Simulation summary

orthorhombic CsPbBr3 (Pnma)
functional: DFT (r2SCAN)
hole mass (harmonic mean over directions): 1.576 m_e
measured: hole mass 0.26 m_e (angle-resolved photoelectron spectroscopy)

ZrRuN₂ (P4/mmm), keeping the ZrCrN₂ lattice
functional: MACE-MPA-0 (machine-learned potential)
elastic constant C44: 47.39 GPa
Poisson's ratio (Hill average): 0.397
longitudinal speed of sound in a polycrystal: 7.342 km/s
transverse speed of sound in a polycrystal: 3.035 km/s
elastic Debye temperature: 463.6 K

CdBi₂ (P6/mmm), keeping the TlBi₂ lattice
functional: DFT (LDA)
density of states within about 0.2 eV of the Fermi level: 0.564 states/eV per atom
mean Fermi velocity: 9.147 10⁵ m/s

GaSb (P63/mmc)
functional: DFT (PBE)
bulk modulus: 53 GPa
measured: GaSb (zincblende, F-43m): bulk modulus 56 GPa

γ-copper(I) iodide
functional: DFT (PBEsol)
remark: without LO-TO splitting
highest zone-center phonon: 145 cm⁻¹
measured: highest zone-centre phonon 133 cm⁻¹ (single crystal, 80 K, Raman)

In2PAs (P-4m2), +2.25% shear strain between [001] and [100]
functional: DFT (r2SCAN)
remark: without LO-TO splitting
highest zone-center phonon: 300 cm⁻¹

HfPtSe₂Te₂ (P2/m), under 2 GPa
functional: r2SCAN+D3(BJ)
density of states within about 0.2 eV of the Fermi level: 0.196 states/eV per atom

tetragonal barium titanate, under biaxial strain of +0.8% in the (100) plane
functional: HSEsol
computed band gap: 3.23 eV
measured: unstrained BaTiO3 (P4mm): band gap 3.3 eV

MnS2 (Pnnm)
functional: DFT (LDA)
remark: not the ground state
largest spin moment on one atom: 0.789 μB
measured: MnS2 (pyrite, Pa-3): ordered moment 5 μB (for Mn)

rubidium fluoride (Fm3̄m)
functional: DFT (PBE)
volume: 23.0 Å³ per atom
measured: volume 22.43 Å³/atom (diffraction)

GaAlP₂ (P3m1), -0.8% strain applied along the [0001] axis
functional: PET-MAD-S 1.6 (machine-learned potential)
energy relative to the unstrained cell: 0.730 meV/atom
uniaxial stress, positive in tension: -1.394 GPa

HfWN2 (P3m1)
functional: DFT (r2SCAN)
volume: 13.1 Å³ per atom

LiAsSe₂ (R3̄m)
functional: DFT (PBEsol)
shear modulus (Hill average): 32.26 GPa
Young's modulus (Hill average): 79.16 GPa
elastic constant C11: 110.3 GPa
elastic constant C12: 26.74 GPa
elastic constant C13: 25.29 GPa

PtCu₃ (C2/m), under biaxial strain of -2.25% in the (100) plane
functional: MS2
density of states within about 0.2 eV of the Fermi level: 0.386 states/eV per atom
mean Fermi velocity: 6.432 10⁵ m/s

CrSb2 (Pnnm), on the lattice of NiSb2
functional: TPSS
density of states within about 0.2 eV of the Fermi level: 0.582 states/eV per atom
spin polarisation near the Fermi level: 14.92 %
largest spin moment on one atom: 2.657 μB
measured: unstrained CrSb2 (marcasite/loellingite type, Pnnm): ordered moment 1.94 μB (for Cr, 4 K, neutron diffraction)

ZrSiCSn (P3m1)
functional: DFT (PBEsol)
density: 5.781 g/cm³
mean distance to the nearest neighbour: 2.221 Å
lattice constant a: 3.243 Å
lattice constant c: 23.66 Å
mean distance from the Zr site to its first shell of neighbours: 2.904 Å

Al₄Se₃S (P3m1)
functional: revPBE+D3(BJ)
computed smallest direct gap: 2.294 eV

Pd₃Au (Pm3̄m), keeping the Cu₃Au lattice
functional: DFT (LDA)
mean Fermi velocity: 3.618 10⁵ m/s

antifluorite lithium sulfide (Fm3̄m), under biaxial strain of +2% in the (001) plane, other dimensions fixed
functional: AM05
computed smallest direct gap: 4.021 eV

Sr₂ZrNbO₆ (Pmm2)
functional: DFT (PBEsol)
volume: 13.5 Å³ per atom

KLaTi₂O₆ (P4/mmm), +3% strain applied along the [100] axis
functional: DFT (LDA)
computed band gap: 1.72 eV

FeTaP₂Cl₂ (P6̄m2)
functional: DFT (PBE)
remark: doubtful: it includes the strain energy of another functional's geometry
formation energy: -0.35 eV per atom

BaCuSF (P4/nmm), on the lattice of BaCuSeF
functional: r2SCAN+D3(BJ)
electron effective mass: 0.47 electron masses

AgCd₂AlO₄ (P2/m), keeping the AgCd₂FeO₄ lattice
functional: DFT (PBEsol)
mean distance to the nearest neighbour: 2.094 Å
mean distance from the Al site to its 2 nearest neighbours: 1.869 Å